Q: What does WC give for AgCu<sub>2</sub>Y<sub>3</sub> (P4/mmm, #123)?
A: The D(E) averaged from about 0.2 eV below to about 0.2 eV above E<sub>F</sub> is 0.580 states/eV per atom.

Task: estimate the DFT (r2SCAN) result for Ge<sub>4</sub>Lu<sub>2</sub>Mn<sub>3</sub>Ni (C222, #21).
Answer: D(E) averaged from about 0.2 eV below to about 0.2 eV above E<sub>F</sub> 0.576 states/eV per atom, spin polarisation in the vicinity of the Fermi level -31.99 % and maximum site-projected spin moment 3.579 Bohr magnetons

Q: What does DFT (PBEsol) give for SiTaZr (P-62m, #189) (fixed ZrMoSi cell)?
A: The D(E) averaged from about 0.2 eV below to about 0.2 eV above E<sub>F</sub> is 0.942 states/eV per atom.

Q: What does PBEsol+SOC give for In<sub>2</sub>PdPtTi<sub>2</sub> (P-6m2, #187)?
A: The D(E) averaged from about 0.2 eV below to about 0.2 eV above E<sub>F</sub> is 0.738 states/eV per atom.

Task: estimate the r²SCAN+SOC result for Ba<sub>2</sub>Cd<sub>2</sub>In (Immm, #71).
Answer: D(E) averaged from about 0.2 eV below to about 0.2 eV above E<sub>F</sub> 0.735 states/eV per atom

Q: What does SOGGA give for S<sub>5</sub>SnTeTi<sub>2</sub> (P1, #1)?
A: The D(E) averaged from about 0.2 eV below to about 0.2 eV above E<sub>F</sub> is 0.246 states/eV per atom.

Q: What does vdW-DF-C09 give for Mn<sub>3</sub>Te<sub>4</sub> (R-3m, #166) (remark: doubtful)?
A: The D(E) averaged from about 0.2 eV below to about 0.2 eV above E<sub>F</sub> is 0.480 states/eV per atom and the spin polarisation in the vicinity of the Fermi level is 25.38 %.

Task: estimate the SCAN+rVV10 result for OsTi<sub>3</sub> (Immm, #71).
Answer: D(E) averaged from about 0.2 eV below to about 0.2 eV above E<sub>F</sub> 1.008 states/eV per atom and mean Fermi speed 2.801 10⁵ m/s

Q: What does SCAN give for CFe<sub>3</sub>Pd (Pm-3m, #221)?
A: The D(E) averaged from about 0.2 eV below to about 0.2 eV above E<sub>F</sub> is 0.649 states/eV per atom, the spin polarisation in the vicinity of the Fermi level is -66.14 % and the maximum site-projected spin moment is 2.865 Bohr magnetons.

Task: estimate the WC result for CaGa<sub>2</sub>Pt<sub>4</sub>Y (P-6m2, #187).
Answer: D(E) averaged from about 0.2 eV below to about 0.2 eV above E<sub>F</sub> 0.458 states/eV per atom

Q: What does DFT (PBEsol) give for B<sub>2</sub>PtRh (I-4m2, #119)?
A: The D(E) averaged from about 0.2 eV below to about 0.2 eV above E<sub>F</sub> is 0.477 states/eV per atom and the mean Fermi speed is 4.823 10⁵ m/s.

Q: What does WC give for CaCu<sub>4</sub>In (F-43m, #216) (under uniaxial strain of -0.75% in the [001] direction)?
A: The D(E) averaged from about 0.2 eV below to about 0.2 eV above E<sub>F</sub> is 0.483 states/eV per atom.

Task: estimate the DFT-LDA result for PdRh<sub>3</sub>Y<sub>4</sub> (P4/mmm, #123).
Answer: D(E) averaged from about 0.2 eV below to about 0.2 eV above E<sub>F</sub> 0.513 states/eV per atom

Q: What does WC give for Ca<sub>2</sub>Pd<sub>2</sub>Sn (Immm, #71)?
A: The D(E) averaged from about 0.2 eV below to about 0.2 eV above E<sub>F</sub> is 0.512 states/eV per atom.

Q: What does DFT (r2SCAN) give for WCrSi2C4 (P3m1) (on the lattice of WMoSi2C4)?
A: The D(E) averaged from about 0.2 eV below to about 0.2 eV above E<sub>F</sub> is 0.226 states/eV per atom, the spin polarisation in the vicinity of the Fermi level is 66.66 % and the maximum site-projected spin moment is 2.147 Bohr magnetons.

Task: estimate the DFT (r2SCAN) result for Te<sub>4</sub>V (P4/mcc, #124) (fixed TaTe<sub>4</sub> cell).
Answer: D(E) averaged from about 0.2 eV below to about 0.2 eV above E<sub>F</sub> 0.402 states/eV per atom

Q: What does MS2 give for AuHf (P4/nmm, #129)?
A: The D(E) averaged from about 0.2 eV below to about 0.2 eV above E<sub>F</sub> is 0.484 states/eV per atom and the mean Fermi speed is 5.110 10⁵ m/s.

Task: estimate the hybrid DFT (HSE06) result for AlCZr<sub>2</sub> (P6<sub>3</sub>/mmc, #194) (fixed Ti<sub>2</sub>AlC cell).
Answer: D(E) averaged from about 0.2 eV below to about 0.2 eV above E<sub>F</sub> 0.336 states/eV per atom

Task: estimate the DFT (r2SCAN) result for Ta<sub>2</sub>Ti<sub>3</sub>W (Amm2, #38).
Answer: D(E) averaged from about 0.2 eV below to about 0.2 eV above E<sub>F</sub> 1.263 states/eV per atom, orientationally averaged unscreened plasma frequency 4.642 eV and mean ρ<sub>0</sub> × λ over crystal directions 8.534 10⁻¹⁶ Ω m²

Task: estimate the rVV10 result for Na2Ga2SSe3 (R3m).
Answer: D(E) averaged from about 0.2 eV below to about 0.2 eV above E<sub>F</sub> 0.986 states/eV per atom

Task: estimate the DFT-LDA result for AlSiSr (P4/nmm, #129).
Answer: D(E) averaged from about 0.2 eV below to about 0.2 eV above E<sub>F</sub> 0.662 states/eV per atom

Q: What does hybrid DFT (HSE06) give for CoNi (Pm-3m, #221)?
A: The D(E) averaged from about 0.2 eV below to about 0.2 eV above E<sub>F</sub> is 0.637 states/eV per atom, the spin polarisation in the vicinity of the Fermi level is -65.09 % and the maximum site-projected spin moment is 2.163 Bohr magnetons.
Measurements on CoNi (alloy, Fm-3m) find an ordered moment of 1.8 μB (for Co, neutron diffuse scattering).

Q: What does DFT (r2SCAN) give for InBPSb (P21/m) (remark: doubtful: it relaxed to a cell whose proportions differ from the given one's by over 8%)?
A: The D(E) averaged from about 0.2 eV below to about 0.2 eV above E<sub>F</sub> is 0.360 states/eV per atom.

Task: estimate the PBEsol+D3 result for bismuth (I4/mmm, #139).
Answer: D(E) averaged from about 0.2 eV below to about 0.2 eV above E<sub>F</sub> 0.708 states/eV per atom and mean Fermi speed 12.84 10⁵ m/s